r²SCAN predicts that monoclinic tungsten molybdenum oxide WMoO5 (space group C2/m) (C2/m atomic arrangement with 71% mixed pairs) (remark: doubtful: it includes the strain energy of another functional's geometry) has an energy relative to the Amm2 order of -1.647 meV/atom.
PBE predicts that monoclinic ordered Mg0.25Zn0.75O (space group Cm) (-4.5% equibiaxial strain in (100)) has an electron effective mass of 0.21 m_e.
PBEsol gives cubic Li3Au intermetallic (space group Fm-3m) (remark: doubtful) a volume of 15.3 Å³/atom. When it is measured, the volume is 15.64 Å³/atom (diffraction).
PET-OMAD-S (machine-learned potential) gives rhombohedral Ti2Hf2C3N (space group R3m) a lowest optical phonon at the zone centre (negative if imaginary) of 110.6 cm⁻¹.
PBE+D3(BJ) predicts that orthorhombic GaIn2N2As (space group Imm2) (remark: doubtful) has a shear modulus (Hill average) of 46.30 GPa, a Young's modulus (Hill average) of 120.6 GPa, a Poisson's ratio (Hill average) of 0.303, a Vickers hardness (empirical estimate) of 6.992 GPa, a longitudinal speed of sound in a polycrystal of 5.125 km/s and a transverse speed of sound in a polycrystal of 2.727 km/s.
PBE gives hexagonal iridium cobalt germanide IrCoGe (space group P63/mmc) (at 12 GPa) a density of states within about 0.2 eV of the Fermi level of 0.646 states/eV per atom.
PBEsol predicts that B2 rubidium chloride (+3% equibiaxial strain in (111)) has a static dielectric constant of 9.6. In experiments on unstrained RbCl (Fm-3m), the static permittivity is 5.1.
PBEsol gives orthorhombic LiBi2 intermetallic (space group Cmcm) a density of states within about 0.2 eV of the Fermi level of 0.417 states/eV per atom.
r²SCAN gives monoclinic W7Ta intermetallic (space group C2/m) a volume of 16.1 Å³/atom.
PBEsol gives orthorhombic indium gallium antimonide In2GaSb3 (space group Imm2) a volume of 32.3 Å³/atom.
PBEsol gives A15 vanadium-gallium (space group Pm-3n) a lattice constant a of 4.742 Å, a density of 6.933 g/cm³ and a mean distance to the nearest neighbour of 2.441 Å. When it is measured, a = 4.82 Å (A15) and the density is 6.6 g/cm³ (A15 (Cr3Si type)).
r²SCAN gives a 2D sheet of ordered Hf0.6Zr0.4S2 (uniaxial strain of +0.5% parallel to the shortest primitive vector) an ionization potential of 6.75 eV.
optB86b-vdW gives tetragonal titanium tantalum niobium nitride TiTaNb2N4 (space group P4/mmm) (at 6 GPa) a density of states within about 0.2 eV of the Fermi level of 0.465 states/eV per atom.
r²SCAN+rVV10 gives HfTlAlAs2 (space group P-4m2) (remark: doubtful: it includes the strain energy of another functional's geometry) a formation energy of -0.22 eV/atom.
LAK predicts that tetragonal HfTi2CN2 (space group I4/mmm) has a density of states within about 0.2 eV of the Fermi level of 0.360 states/eV per atom.
PBE gives monoclinic niobium chromium phosphide NbCrP8 (space group C2) a density of states within about 0.2 eV of the Fermi level of 0.276 states/eV per atom.
PBEsol gives LaRh3B (space group Pm-3m) (+2.25% uniaxial strain along [001]) a volume of 15.2 Å³/atom. In the lab, unstrained LaRh3B (Pm-3m) shows a volume of 15.27 Å³/atom (diffraction).
PBEsol gives HfWAlC (space group P-6m2) a density of states within about 0.2 eV of the Fermi level of 0.531 states/eV per atom.
PBE+D3 predicts that hexagonal ordered In0.5Ga0.5Se (space group P-6m2) has a volume of 27.6 Å³/atom.
SevenNet-0 (machine-learned potential) gives NiRu2 (space group P-3m1) an elastic constant C44 of 16.95 GPa, a Poisson's ratio (Hill average) of 0.442, a longitudinal speed of sound in a polycrystal of 5.510 km/s, a transverse speed of sound in a polycrystal of 1.782 km/s and an elastic Debye temperature of 256.8 K.
LDA+U gives triclinic HFeO2 (space group P-1) (at 6 GPa) a magnetic moment of 0.00 μB/atom.
HSE06@PBE predicts that trigonal Ba2OTe (space group P3m1) (at 1.5 GPa) has a theoretical band gap of 1.82 eV. Experiment gives Ba2OTe (P4/nmm) an optical gap of 2.93 eV (for light polarised perpendicular to c, at an unstated temperature, by optical absorption, on a thin flake of a single crystal).
PBE gives tetragonal palladium boride Pd5B (space group I4/mmm) ([110] axis strained uniaxially by +2.4%) a lattice constant a of 3.156 Å, a lattice constant c of 17.37 Å, a density of 10.42 g/cm³, a mean distance to the nearest neighbour of 2.254 Å, a shortest distance from B to its first shell of neighbours of 1.965 Å and a longest distance from B to its first shell of neighbours of 2.254 Å.
LDA predicts that SmPd2Ga2 (space group I4/mmm) (+1% biaxial strain in the (110) plane) has a lattice constant a of 4.060 Å, a lattice constant c of 10.93 Å, a density of 9.271 g/cm³, a mean distance to the nearest neighbour of 2.615 Å, a shortest distance from Pd to its first shell of neighbours of 2.488 Å and a longest distance from Pd to its first shell of neighbours of 2.488 Å. In experiments on unstrained SmPd2Ga2 (I4/mmm), a = 4.217, c = 10.414 Å (298 K, diffraction).